r²SCAN run on Ca2MnZnSb2F2 (space group R3m) (remark: or more) finished: maximum eigenvalue of the hole effective-mass tensor = 50 m₀
r²SCAN run on rhombohedral SnCaO₃ (space group R3̄, no. 148), temperature: 300, carriers: electrons, doping: 19 finished: AMSET-calculated n-type mobility at 300 K along the axis with the second-highest mobility = 125 cm²/(V s), polar optical phonon (POP) fraction of intrinsic electron scattering at 300 K = 96 %, electron POP scattering rate at 300 K (undoped crystal) = 36.1 per ps, AMSET-calculated mobility at 300 K for an electron concentration of 10¹⁹ cm⁻³ = 88 cm²/(V s), AMSET n-type conductivity at 300 K for n = 10¹⁹ cm⁻³ = 141 S/cm, zT_max (n-type, 300 K, assumed κ_lat) = 0.09
r2SCAN, static, by perturbation theory run on cubic Be₄Na₁₀Si₄O₁₇ (space group P4̄3m, no. 215) finished: maximum co-polarised NLO coefficient d in the static limit = 0.31 pm/V, static powder d_eff = 0.22 pm/V
HSE06 run on orthorhombic CaSrGe (space group Pnma, no. 62) finished: cell volume per atom = 30.9 A^3/atom [observed: volume 30.77 Å³/atom (diffraction)]
r2SCAN+rVV10 run on cubic AlNaSiO₄ (space group P2₁3, no. 198) finished: cell volume per atom = 14.0 A^3/atom [observed: volume 14.30 Å³/atom (diffraction)]
PBEsol run on tetragonal BaSbTe₂ (space group P4/mmm, no. 123), wavelength: 532, thickness: 10 finished: lowest plasma energy ħω_p over all polarisations = 5.26 eV, reflectance at 532 nm = 56 %, plasmonic figure of merit −ε′/ε″ at 532 nm = 0.54, lightness in CIE L*a*b* colour space = 81, CIELAB red–green component = 2, b* color value (+ yellow, − blue) = 11
linear response in PBEsol run on TaRu3H (space group Pm-3m) finished: λep = 0.60
r²SCAN run on tetragonal V₂H (space group I4₁/amd, no. 141) finished: E_f = -0.18 eV/atom